DFT results

According to r2SCAN, wolframite-type MgMoO<sub>4</sub> (space group P2/c, monoclinic) has a net moment of 0.00 μB/atom.

At the r2SCAN level, damiaoite (PtIn<sub>2</sub>) shows a volume of 21.9 Å³/atom. In experiments on it, the volume is 21.37 Å³/atom (diffraction).

At the HSE06 level, cubic perovskite CsHgCl<sub>3</sub> shows a computed band gap of 0.51 eV.

At the PBEsol level, Ba2YCu3O7 (space group Pmmm) shows a lowest plasma frequency of any direction of 0.86 eV, a highest plasma frequency of any direction of 4.37 eV, a root-mean-square Fermi velocity of 4.23 10⁵ m/s, a resistivity times mean free path of 23.1 10⁻¹⁶ Ω m², a resistivity times mean free path, along the best axis of 13.0 10⁻¹⁶ Ω m² and a resistivity times mean free path, along the worst axis of 179.5 10⁻¹⁶ Ω m².

At the r²SCAN+rVV10 level, TaOI<sub>2</sub> (space group C2/m, monoclinic) (temperature: 300) shows a lattice thermal conductivity in r2SCAN with dispersion forces at 300 K in the best direction of 24.7 W/(m K), a mean lattice thermal conductivity with one isotope of each element at 300 K by the Boltzmann equation in r2SCAN of 12.67 W/(m K), a share of the heat-carrying phonons' scattering that is by four-phonon collisions at 300 K by the Boltzmann equation in r2SCAN of 10 % and a free path beyond which half of the heat is carried at 300 K by the Boltzmann equation in r2SCAN of 40.1 nm.

According to optB86b-vdW, copper gallium chloride (CuGaCl<sub>4</sub>) (space group P-42c, tetragonal) has a density of 3.18 g/cm³ and an energy above competing phases of -28 meV/atom.

According to HSE06, K4Hf3Se14 (space group C2/c) has a computed band gap of 2.30 eV. Experiment gives it a band gap of 2.02 eV (optical).

At the r²SCAN+rVV10 level, double perovskite Sr2AlTaO6 (space group Fm-3m) shows a density of 6.79 g/cm³, an energy above competing phases of -71 meV/atom and a cohesive energy of 6.75 eV/atom.

According to HSE06, cadmium lead phosphide (Cd<sub>2</sub>PbP<sub>2</sub>) (space group P-3m1, trigonal) has a computed least direct gap of 0.49 eV.

At the PBEsol level, the Sc-Ir-Al compound ScIr<sub>2</sub>Al (space group Fm-3m, cubic) shows a density of 12.89 g/cm³ and a states at Fermi level of 0.06 per eV per atom.

At the HSE06 level, potassium indium hydride (KInH<sub>4</sub>) (space group I4<sub>1</sub>/a, tetragonal) shows a computed least direct gap of 5.54 eV.

At the r²SCAN+rVV10 level, RaSrNH (space group R-3m, rhombohedral) shows a net moment of 0.00 μB/atom.

At the DD-RSH-CAM with spin-orbit coupling level, demicheleite-(Cl) (BiSCl) shows a computed band gap of 2.22 eV. Experimentally, BiSCl (Pnma) has a band gap of 1.9 eV (powder).

According to r²SCAN+rVV10, LuThO<sub>3</sub>Br (space group P4/nmm, tetragonal) (remark: without LO-TO splitting) has a top optical phonon of 598 cm-1.

At the r²SCAN+D4 level, gallium selenide (GaSe) (space group C2/m, monoclinic) shows a density of 4.51 g/cm³. In experiments on GaSe (hexagonal, P63/mmc), the density is 5.03 g/cm³.

At the r2SCAN level, the Zr-Ni-Bi compound Zr<sub>5</sub>NiBi<sub>3</sub> (space group P6<sub>3</sub>/mcm, hexagonal) shows a volume of 21.8 Å³/atom.

According to r²SCAN+rVV10, averaged at 300 K, copper iron gallium telluride (CuFe<sub>2</sub>GaTe<sub>4</sub>) (space group I-42m, tetragonal) has a mean hole mass of 1.08 mₑ.

According to r²SCAN+rVV10, cesium potassium oxide (CsKO) (space group P4/nmm, tetragonal) has a volume of 23.6 Å³/atom.

At the r²SCAN+rVV10 level, half-Heusler MgNiBi shows a computed band gap of 0.00 eV.

According to r²SCAN+rVV10, Cs2BrCl5 (space group Pmc21) has a net moment of 0.00 μB/atom.

At the PBEsol level, LiCa (space group Pm-3m) shows a logarithmic mean energy of the phonons that couple of 18.1 meV, a product of λ and the phonons' mean square energy of 95 meV² and a thermodynamic critical field at 0 K of 0 mT.

According to PBEsol, sodium calcium phosphide (NaCaP) (space group Pmc2<sub>1</sub>, orthorhombic) has an energy of formation of -0.78 eV/atom.

According to r2SCAN, rhodium tin germanide (Rh<sub>3</sub>Sn<sub>2</sub>Ge) (space group P-62m, hexagonal) has a computed band gap of 0.00 eV.

At the isotropic Eliashberg theory in PBEsol level, the Hg-Pb compound HgPb<sub>2</sub> (space group I4/mmm, tetragonal) shows a superconducting temperature by isotropic Eliashberg theory of 3.3 K.